DFT results

- Ag₂SnTe₂S [Cmc2₁]: r²SCAN volume per atom 30.2 Å^3/atom
- Sc30Ti6N37 [P1], no spin: r²SCAN volume per atom 11.0 Å^3/atom
- Sr₃In₄Pb [Cmcm]: GGA-PBEsol volume per atom 30.5 Å^3/atom
- Ni4TiGeO8 [F-43m]: r²SCAN volume per atom 10.1 Å^3/atom
- LaSc₃Te₆ [P2₁/m]: HSE volume per atom 30.1 Å^3/atom
- TaAl₃ [C2/m]: r²SCAN volume per atom 16.8 Å^3/atom [experiment: TaAl3 (I4/mmm): volume 15.75 Å³/atom (293 K, diffraction)]
- Zr₂MoPd [Fm3̄m]: r2SCAN+rVV10 volume per atom 18.1 Å^3/atom
- LaCo₂ [P6/mmm]: r²SCAN volume per atom 19.8 Å^3/atom
- CrO₂ [Pnma]: r2SCAN+U volume per atom 10.4 Å^3/atom [experiment: CrO2 (P42/mnm): volume 9.50 Å³/atom (diffraction)]
- Tb₂Co₂Al [Immm]: r²SCAN volume per atom 18.8 Å^3/atom
- Rb7Na4PbCe4F24 [P2]: r2SCAN+U volume per atom 18.4 Å^3/atom
- Ba₃SrMg₂Si₄O₁₄ [Cm]: r²SCAN volume per atom 14.9 Å^3/atom
- Mg₃₁InGe₁₆ [I4̄3m]: B3LYP volume per atom 22.1 Å^3/atom
- In15IrSe16S8 [Cm]: r2SCANh volume per atom 33.6 Å^3/atom
- MgZn₄Se₅ [I4̄]: r2SCAN+rVV10 volume per atom 23.1 Å^3/atom
- C₆O₂F₄ [P2₁/c]: r2SCAN+rVV10 volume per atom 11.4 Å^3/atom [experiment: volume 12.27 Å³/atom (100 K, diffraction)]
- YRuGa3 [Pm-3m]: r²SCAN volume per atom 17.4 Å^3/atom
- kappa-phase Zr₉Mo₄O₃: r²SCAN volume per atom 17.2 Å^3/atom
- GaPb₂Sb [I4̄2d]: GGA-PBEsol volume per atom 35.0 Å^3/atom
- Ba₆La₂Fe₄O₁₅ [Cc]: r²SCAN volume per atom 16.1 Å^3/atom
- ZnTiTa₂O₈ [P2]: r²SCAN volume per atom 11.0 Å^3/atom
- CsNbN₂ [Fd3̄m]: r²SCAN volume per atom 22.0 Å^3/atom
- CuGa₃As₂Te₂ [P4̄m2]: r²SCAN volume per atom 25.0 Å^3/atom
- Ce₂PbC₂ [C2/c]: r2SCANh volume per atom 22.7 Å^3/atom